We ran PET-OMat-S (machine-learned potential) on α-NaAlO2 (R-3m) (+0.5% uniaxial strain along [1-100]) and found that its ΔE vs. the undeformed cell is 0.189 meV/atom and its σ_uniaxial (tensile > 0) is 1.310 GPa.
We ran PBEsol on ordered NiP0.5As0.5 (Amm2) (+4.5% uniaxial strain along [010]) and found that its a is 4.857 Å, its b is 3.652 Å, its c is 17.85 Å, its crystallographic density D_x is 7.025 g/cm³, its average nearest-neighbor distance is 2.323 Å and its distance from phosphorus to the closest atom in its first coordination shell is 2.265 Å.
As measured, unstrained MoTe2 (2H hexagonal, P63/mmc) has a = 3.519, c = 13.963 Å (powder, 300 K, X-ray pair distribution function refinement). As measured, unstrained MoTe2 (hexagonal, P63/mmc) has a density of 7.7 g/cm³ (298 K). When 2H-MoTe2 (P6_3/mmc) (-1% biaxial strain in the (0001) plane) is calculated with rev-vdW-DF2, the a is 3.499 Å, the c is 14.14 Å, the crystallographic density D_x is 7.782 g/cm³, the average nearest-neighbor distance is 2.725 Å, the distance from molybdenum to the closest atom in its first coordination shell is 2.725 Å and the maximum distance from Mo to its first-shell neighbors is 2.725 Å.
We ran SevenNet-l3i5 (machine-learned potential) on ordered Cu3Al0.5Ga0.5 (Pmm2) and found that its formation energy per atom is -0.2 eV/atom.
We ran LDA on TaMoS2Te2 (P-6m2) (+0.8% uniaxial strain along [0001]) and found that its calculated electronic band gap is 0.0 eV.
When LuGa3O6 (Cm) is calculated with MACE-MPA-0+D3(BJ) (machine-learned potential), the Hill-averaged shear modulus G_H is 56.77 GPa, the VRH Young's modulus is 149.7 GPa, the polycrystalline Poisson's ratio ν (Hill average) is 0.319, the longitudinal acoustic velocity (polycrystalline average) is 5.620 km/s, the polycrystalline transverse sound velocity is 2.898 km/s and the θ_D from elastic constants is 424.4 K.
We ran HSE06 on HfSiC2 (P3m1) (on the lattice of TiSiC2) and found that its calculated direct gap E_g,dir is 1.987 eV.
When ScHf4N5 (I4/m) (-3% uniaxial strain along [110]) is calculated with SevenNet-l3i5 (machine-learned potential), the mean atomic volume is 11 Å³ per atom.
We ran rev-vdW-DF2 on CdGe2SiTe5 (P3m1) (-2.4% biaxial strain in the (0001) plane) and found that its ε_⊥ (normal to the (0001) plane) is 4.167 %.
When a sheet of AgGaSSe (on the lattice of InGaSSe) is calculated with PBE+D4, the density of electronic states g(E) within roughly 0.2 eV on either side of the Fermi level is 0.730 states/eV per atom.
When In5PdSn2 (Pmm2) is calculated with PBE, the formation energy per atom is 0.0 eV/atom.
When InGaN2 (P3m1) (-0.75% biaxial strain in the (0001) plane) is calculated with PET-OMAD-S (machine-learned potential), the lowest zone-center optical phonon frequency (negative if imaginary) is 99.81 cm⁻¹.
When AlGaO3 (Cm) is calculated with PET-OMAD-S (machine-learned potential), the mean atomic volume is 10 Å³ per atom.
We ran PBE+D3 on PbSiP2 (P3m1) and found that its formation energy per atom is 0.0 eV/atom.
We ran PBEsol on In7PAs6 (R3) (-1.5% biaxial strain in the (11-20) plane) and found that its mean atomic volume is 27 Å³ per atom.
When Cd3Be3SSe5 (P3m1) (-3% biaxial strain in the (0001) plane) is calculated with r2SCAN, the calculated direct gap E_g,dir is 1.011 eV.
We ran PBEsol on Mn3PtF8 (P-42m) and found that its mean atomic volume is 12 Å³ per atom.
Experimentally, ZnGeN2 (Pna21) has a highest zone-centre phonon of 785.9 cm⁻¹ (single crystal, polarized micro-Raman). When ZnGeN2 (R3m) is calculated with revPBE+D3(BJ) (remark: without LO-TO splitting), the highest optical phonon frequency at Γ is 754 cm⁻¹.
When TiMoN2 (P-3m1) (at 10 GPa) is calculated with MACE-MPA-0 (machine-learned potential) (remark: without LO-TO splitting), the highest optical phonon frequency at Γ is 580 cm⁻¹.
As measured, BiVO4 (I41/amd) at ambient pressure has a highest zone-centre phonon of 858 cm⁻¹ (Raman). We ran PBEsol on tetragonal zircon BiVO4 (I4_1/amd) (at 12 GPa) (remark: without LO-TO splitting) and found that its highest optical phonon frequency at Γ is 920 cm⁻¹.
Experimentally, KCl (rock-salt, Fm-3m) has a band gap of 8.5 eV (approximate). We ran HSE06@PBE on KCl (P6_3/mmc) and found that its calculated direct gap E_g,dir is 5.971 eV.
When a sheet of HfSe2 (+1.6% biaxial strain in its plane) is calculated with HSE06@PBE, the calculated electronic band gap is 1.5 eV.
When CuAuSn (I4/mmm) (-4.5% biaxial strain in the (110) plane) is calculated with PBE, the mean atomic volume is 19 Å³ per atom.
As measured, unstrained Mo2GaC (P63/mmc) has a band gap of 0 eV (a metal, no gap). When Mo2GaC MAX phase (+1.5% biaxial strain in the (0001) plane) is calculated with r2SCAN, the calculated electronic band gap is 0.0 eV.